First-principles data

With r2SCAN+rVV10, we obtain for the indium telluride In2Te [P-3m1] a volume of 34.4 Å³ per atom.
With r2SCAN meta-GGA, we obtain for Cu2BeTiSe4 [P-42m] a volume of 21.5 Å³ per atom.
Calculations on Y4C3 [I-43d] with r2SCAN+rVV10 yield a volume of 17.3 Å³ per atom.
With r2SCAN meta-GGA, we obtain for HfCuSn [P63mc] a volume of 18.4 Å³ per atom.
With r2SCAN+U, we obtain for Lu2Cu3FeO6 [C2/m] a volume of 13.4 Å³ per atom.
With r2SCAN meta-GGA, we obtain for the scandium cadmium nitride Sc3CdN [Pm-3m] a volume of 17.7 Å³ per atom.
When Li2Te (Fm-3m) is measured, the volume is 22.93 Å³/atom (diffraction). With HSE06 hybrid DFT, we obtain for antifluorite lithium telluride a volume of 22.7 Å³ per atom.
With r2SCAN meta-GGA, we obtain for CsKLiBiO3 [P21/m] a volume of 21.3 Å³ per atom.
With r2SCAN meta-GGA, we obtain for Zr5Cl4 [P-3m1] a volume of 23.4 Å³ per atom.
Calculations on the lanthanum titanium oxide La2Ti4O11 [P63] with r2SCAN meta-GGA yield a volume of 11.5 Å³ per atom.
With rev-vdW-DF2, we obtain for Y2NBrF [P-3m1] a volume of 18.1 Å³ per atom.
Calculations on GeSb2O5 [Cmc21] with vdW-DF-cx yield a volume of 14.1 Å³ per atom.